cadmium(II) telluride, film with its surfaces parallel to the (10-10) planes, ~12 Å thick, outermost Te replaced by Se
functional: SCAN
ionization energy: 5.77 eV

Al7AsSb6 in No. 160, V_Al⁰ (site 2 of 7), 42 atoms per supercell, pure elements as reference
functional: LDA
remark: doubtful: it includes the strain energy of another functional's geometry
defect formation energy: 3.49 eV

Na2PdI2Br4 in No. 139
functional: PET-MAD-S 1.6 (machine-learned potential)
V/N: 31.4 Å^3/atom

ordered CuGa0.5Al0.5O2 in No. 58, (001) face, 7.3 Å thick film
functional: LAK
computed lowest direct bandgap: 1.251 eV

akimotoite (MgSiO3) in R-3
functional: SCAN
computed energy band gap: 6.65 eV
experiment: MgSiO3 (enstatite, Pbca): band gap 8.8 eV (300 K, normal-incidence specular reflectance)

2H delafossite copper(I) gallium oxide, (10-10) face, 10.2 Å thick film
functional: PBEsol
remark: doubtful: it includes the strain energy of another functional's geometry
surface energy σ: 0.98 J/m2

chalcopyrite copper aluminium disulphide, (110) face, 3.8 Å thick film
functional: r2SCAN+D3(BJ)
ionization energy: 6.08 eV

lithium metaaluminate in No. 92
functional: rigid-ion Morse (force field)
V/N: 10.0 Å^3/atom
experiment: volume 10.52 Å³/atom (diffraction)

C5Si in P3m1, neutral C vacancy (site 2 of 5), under +0.75% of biaxial strain in the (0001) plane ({111} on the underlying cubic axes), 54-atom cell, Si-rich
functional: PBE+D3(BJ)
remark: doubtful: it includes the strain energy of another functional's geometry
defect formation energy: 0.78 eV

ScGaN2 in P3m1, (11-20) surface, 8.4 Å film
functional: PBEsol
ionization energy: 4.40 eV

ZrNBr, C substituting for N in a sheet, 1 in 8
functional: PET-OMat-S (machine-learned potential)
substitution energy E_sub: 3.54 eV

Pb6S5Se in No. 164, Se_S⁰ (site 2 of 3), 36-atom host supercell
functional: PBEsol
mean outward relaxation of the nearest neighbours around the defect: 0.060 angstrom
largest displacement magnitude among host-lattice atoms: 0.060 angstrom